{"formula": "orthorhombic Re₃B", "sg": "Cmcm", "xc": "BEEF-vdW", "volume [Å³ per atom]": 12.5, "observed": "volume = 12.21 Å³/atom (diffraction)"}
{"formula": "pyrophanite (manganese titanate)", "sg": "R3̄", "xc": "r²SCAN+U", "volume [Å³ per atom]": 10.9, "observed": "volume = 10.89 Å³/atom (diffraction)"}
{"formula": "NaCl-type strontium telluride", "xc": "OFR2", "volume [Å³ per atom]": 36.3}
{"formula": "alpha-Cs3Sb2Cl9", "sg": "P321", "xc": "B3LYP", "volume [Å³ per atom]": 37.8, "observed": "volume = 33.68 Å³/atom (diffraction)"}
{"formula": "monoclinic iodine monochloride", "sg": "P2₁/c", "xc": "r²SCANh", "volume [Å³ per atom]": 37.3, "observed": "volume = 35.72 Å³/atom (diffraction)"}
{"formula": "B6O", "sg": "R-3m", "xc": "HSE06+D3", "volume [Å³ per atom]": 7.1, "observed": "volume = 7.37 Å³/atom (diffraction)"}
{"formula": "orthorhombic Ba₂YGaTe₅", "sg": "Cmc2₁", "xc": "BEEF-vdW", "volume [Å³ per atom]": 37.3, "observed": "volume = 34.73 Å³/atom (153 K, diffraction)"}
{"formula": "β′-Ni₂TiAl", "xc": "PET-OMATPES (a learned potential that was trained on r²SCAN), at its own relaxed structure and not DFT's", "volume [Å³ per atom]": 12.5}
{"formula": "orthorhombic CsGdCdSe₃", "sg": "Cmcm", "xc": "PBE0", "volume [Å³ per atom]": 32.9, "observed": "volume = 31.48 Å³/atom (153 K, diffraction)"}
{"formula": "HoNiSb", "sg": "F-43m", "xc": "HSEsol", "volume [Å³ per atom]": 20.0, "observed": "volume = 20.74 Å³/atom (diffraction)"}
{"formula": "hexagonal sodium beta-alumina", "sg": "P6₃/mmc", "xc": "B3LYP", "volume [Å³ per atom]": 10.7, "observed": "volume = 10.53 Å³/atom (diffraction)"}
{"formula": "LiZnN", "sg": "F-43m", "xc": "BEEF-vdW", "volume [Å³ per atom]": 10.1, "observed": "volume = 9.67 Å³/atom (diffraction)"}
{"formula": "hcp Sc", "sg": "P63/mmc", "xc": "revPBE", "volume [Å³ per atom]": 25.4, "observed": "volume = 24.97 Å³/atom (diffraction)"}
{"formula": "hexagonal Y₅Pb₃", "sg": "P6₃/mcm", "xc": "LDA", "volume [Å³ per atom]": 27.5}
{"formula": "AlB2-type chromium diboride", "sg": "P6/mmm", "xc": "MACE-MPA-0 (a learned potential that was trained on PBE), at its own relaxed structure and not DFT's", "volume [Å³ per atom]": 7.5, "observed": "volume = 7.82 Å³/atom (diffraction)"}
{"formula": "alunite (KAl₃(SO₄)₂(OH)₆)", "xc": "revTPSS", "volume [Å³ per atom]": 9.6, "observed": "volume = 9.32 Å³/atom (diffraction)"}